First-principles data

When C4H10Cl2N10Zn (C2/c) (+2.4% biaxial strain in the (001) plane) is calculated with HSE06+D3, the calculated band gap is 5.7 eV.

We ran r2SCAN+SOC on intermetallic Y3ScPt4Ag4 (Cm) (+3.6% uniaxial strain along [100]) and found that its calculated band gap is 0.0 eV.

When C18H10Cl2 (P-1) (at 6 GPa) is calculated with GW (G0W0 from PBE), the calculated band gap is 1.8 eV.

When tetradymite-type Bi2Se2Te (+1.5% biaxial strain in the (11-20) plane) is calculated with vdW-DF-cx, the calculated band gap is 0.9 eV. Experimentally, unstrained Bi2Se2Te (alloy, R-3m) has a band gap of 0.25 eV (ARPES at 10-80 K).

When Mg8Pt4Pd2ZnCu (P2/m) is calculated with PBEsol, the calculated band gap is 0.0 eV.

We ran HSE06 on LuAgSe2 (lutetium silver selenide) (P-421m) and found that its calculated band gap is 2.0 eV.

When Ba2BiH (P4/nmm) is calculated with evGW0@r2SCAN, the calculated band gap is 1.3 eV.

We ran HSE06 on wolframite indium tantalate (-2% biaxial strain in the (010) plane) and found that its calculated band gap is 5.4 eV.

We ran PBEsol+DMFT on B2 NiMn (Pm-3m) (-2% uniaxial strain along [001]) and found that its calculated band gap is 0.0 eV. In the lab, unstrained NiMn (L1_0, P4/mmm) shows a band gap of 0 eV (a metal, no gap).

We ran r2SCAN on BaOsF6 (barium osmium fluoride) (R-3m) and found that its calculated band gap is 0.6 eV.

We ran HSE06 on intermetallic YPtNi3Pd (Imma) and found that its calculated band gap is 0.0 eV.

When ZnIn2GeO6 (R3) (-0.8% uniaxial strain along [0001]) is calculated with evGW0@r2SCAN, the calculated band gap is 3.5 eV.

When intermetallic Ag2Zn3Ga3 (R32) is calculated with r2SCAN, the calculated band gap is 0.0 eV.

We ran r2SCAN on LaNi4Ag (F-43m) (on the lattice of LaPt4Ag) and found that its calculated band gap is 0.0 eV.

We ran HSE06 on Mg2TiGeO6 (C2/m) (on the lattice of Mg2SnGeO6) and found that its calculated band gap is 4.0 eV.

When Pb2CoTeO6 (R-3) (+2.4% uniaxial strain along [0001]) is calculated with r2SCAN, the calculated band gap is 1.4 eV.

When carbon ditelluride (P42/mnm) (at 4 GPa) is calculated with HSE06+D3(BJ), the calculated band gap is 0.0 eV.

We ran PBEsol on Ru3GaGe2 (ruthenium gallium germanide) (P6/mmm) (P6/mmm order with 60% unlike pairs) and found that its calculated band gap is 0.0 eV.

We ran r2SCAN0 on KNa2Au3AsP (P1) and found that its calculated band gap is 1.3 eV.

When ordered Cs0.75K0.25F (R3m) is calculated with r2SCAN, the calculated band gap is 5.9 eV.

When ordered Sn0.75Ge0.25SSe (P2/m) is calculated with HSE06+D3(BJ), the calculated band gap is 1.2 eV.

When CdPb4S4Se (R3m) (+0.75% uniaxial strain along [11-20]) is calculated with GW (G0W0 from r2SCAN), the calculated band gap is 0.9 eV.

We ran r2SCAN on intermetallic Mo2RhNi (Pmmn) (+1.5% biaxial strain in the (001) plane) and found that its calculated band gap is 0.0 eV.

When La6SbPO6 (Cm) is calculated with HSE06, the calculated band gap is 1.3 eV.

We ran LDA on ordered As2S0.5Se2.5 (C2/m) and found that its calculated band gap is 0.0 eV. Experimentally, As2S0.5Se2.5 (amorphous) has an optical gap of 1.85 eV.

When zinc-blende cadmium sulfide is calculated with GW (G0W0 from PBE), the calculated band gap is 1.9 eV. When it is measured, the band gap is 2.53 eV (zincblende).

We ran r2SCAN on intermetallic Mn13Fe3 (Amm2) (+2.4% biaxial strain in the (100) plane, other dimensions held) and found that its calculated band gap is 0.0 eV.

We ran HSE06 on LaCuF6 (lanthanum copper fluoride) (R-3m) and found that its calculated band gap is 3.4 eV.

When ZrTi2Pt3Si3 (zirconium titanium platinum silicide) (P3m1) (-1% biaxial strain in the (0001) plane) is calculated with HSE06, the calculated band gap is 1.8 eV.

When NiAs-type platinum monobismuthide is calculated with HISS+SOC, the calculated band gap is 0.0 eV. When it is measured, the band gap is 0 eV (B8_1, a metal, no gap).

We ran r2SCAN+D3(BJ) on Ti3Se4Te2 (C2/m) (on the lattice of Hf3Se4Te2) and found that its calculated band gap is 0.0 eV.

When intermetallic PdCu4Sn (F-43m) is calculated with SCAN, the calculated band gap is 0.0 eV.